Compound; Space group; Case; lab value; Functional; Remark; Result
Nb2VMn; Fm-3m; -; -; HSE06; -; volume per atom 15 Å³ per atom
In₅Ga₂P₅As₂; R3m, #160; at 2 GPa; -; GW (G0W0@PBE); -; calculated band gap 1.0 eV
GaAlAsSb; Pmm2, #25; -0.5% biaxial strain in the (001) plane; -; PBEsol; without LO-TO splitting; top zone-centre optical mode 346 cm^-1
AuGa₂AlSb₄; C2/m, #12; -; -; r2SCAN; -; electronic density of states near the Fermi level (within about 0.2 eV) 0.477 states/eV per atom
Sr₂LaCu; P4mm, #99; -; -; PBEsol; -; volume per atom 35 Å³ per atom
Ba2Ir2CoRhB4; C222; -; -; MACE-MPA-0 (machine-learned potential); -; incompressibility 82 GPa
Ta₅Cu; Cmmm, #65; -; -; PBEsol; -; incompressibility 203 GPa
Au₂Cu; C2/m, #12; -; -; HISS; -; electronic density of states near the Fermi level (within about 0.4 eV) 0.229 states/eV per atom
GaAl₂N₃; P4/nmm, #129; at 20 GPa; GaAl2N3 (alloy, P63mc): band gap = 4.87 eV (film, optical transmittance and reflectance); DD-r2SCANH; -; calculated band gap 5.0 eV
La4P3Sb; Cmmm; on the lattice of Y4P3Sb; -; r2SCAN; without LO-TO splitting; top zone-centre optical mode 309 cm^-1
1T-tantalum(IV) sulfide; -; -; TaS2 (2H, P63/mmc): highest zone-centre phonon = 404 cm⁻¹ (single crystal, 300 K, Raman spectroscopy); vdW-DF3-opt1; without LO-TO splitting; top zone-centre optical mode 369 cm^-1
AlBiSe; P2₁/m, #11; +2.4% uniaxial strain along [010], other dimensions held; -; LDA; -; "E_strain 3.564 meV atom⁻¹; σ (uniaxial, tension positive) 1.685 GPa"
Al₃P₂As; P3m1, #156; -; -; PBEsol; -; electron effective mass m* 0.32 m_0
Cu₂Ga₂Ge; P3̄m1, #164; -; -; MACE-MPA-0 (machine-learned potential); -; E_f 0.0 eV/atom
monoclinic indium germanate; -; +1.5% biaxial strain in the (001) plane; -; PBEsol; without LO-TO splitting; top zone-centre optical mode 969 cm^-1
ZrAuPdAl; F4̄3m, #216; -; -; LDA; -; "electronic density of states near the Fermi level (within about 0.2 eV) 0.443 states/eV per atom; mean Fermi velocity ⟨v_F⟩ 5.716 10⁵ m/s"